Simulation summary

Ca3La3Rh3Pd2Pt [No. 5] by PET-OMat-S (machine-learned potential) -> modulus of rigidity (Hill average) 23.98 GPa, VRH-averaged elastic modulus E 63.76 GPa, maximum phonon frequency at Γ (simulation cell) 184.7 cm-1, mixing enthalpy with respect to Amm2 CaLaRhPt and Amm2 CaLaRhPd -1.403 meV/atom, Voigt-Reuss-Hill Poisson ratio ν_VRH 0.329, polycrystalline longitudinal sound velocity 3.597 km/s
Mg2Cd3S5 [No. 166] by DFT-PBEsol -> wavenumber of the lowest-lying optical phonon at the Brillouin zone centre (negative if imaginary) 52.52 cm-1, average ε_∞ 7.550, isotropically averaged refractive index n(λ → ∞) 2.748
In2AlNAs2 [No. 8] by DFT-r2SCAN -> wavenumber of the lowest-lying optical phonon at the Brillouin zone centre (negative if imaginary) 69.30 cm-1
Li2CuGaF6 [No. 12] by r²SCAN+D4 -> mean atomic volume 11.2 Å3/atom
In2Au4AsBi [Fmmm], on the lattice of In2Au4SbBi by PET-OMat-S (machine-learned potential) -> wavenumber of the lowest-lying optical phonon at the Brillouin zone centre (negative if imaginary) -26.52 cm-1
MnCoAl [No. 129] by DFT-PBEsol -> a 2.764 Å, c-axis length 8.831 Å, density 6.933 g/cc, mean NN distance 2.399 Å
AgGaO2 [I-42d], +2.4% uniaxial strain along [110] by DFT-PBEsol -> mean atomic volume 13.4 Å3/atom; vs measured: unstrained AgGaO2 (Pna21): volume 13.59 Å³/atom (293 K, diffraction)
SrGeBr6 [Fm-3m] by DFT-r2SCAN (remark: doubtful) -> average ε_∞ 3.213, isotropically averaged refractive index n(λ → ∞) 1.792
Mg2CdAu3Zn2 [No. 71] by SevenNet-0 (machine-learned potential) -> K_0 71 GPa
CaIn2Te4 [No. 82] by DFT-PBEsol -> density 5.326 g/cc, mean NN distance 2.843 Å, a 7.287 Å, c-axis length 9.162 Å, ⟨d_NN⟩ (Ca site, 4-fold coordination) 3.187 Å
hexagonal zinc telluride [No. 186], +1.5% uniaxial strain along [11-20], other dimensions held by PET-OMat-S (machine-learned potential) -> energy difference ΔE with respect to the unstrained lattice 1.426 meV/atom, uniaxial tensile stress (negative in compression) 1.021 GPa
Sn2GeSi5 [No. 35] by MS0 -> electron effective mass 0.29 m_0
V4WOs [Cmmm] by PET-OMat-S (machine-learned potential) -> K_0 233 GPa
Sc3Zr2TiCo6 [No. 65], +1.2% biaxial strain in the (001) plane by PET-OMat-S (machine-learned potential) (remark: without LO-TO splitting) -> highest phonon wavenumber at q = 0 (without LO–TO splitting) 286 cm-1
AgInSnSe4 [No. 82] by r²SCAN+SOC -> E_form -0.49 eV per atom
InGa3PSb3 [P3m1] by r²SCAN+SOC -> calculated E_g 0.00 eV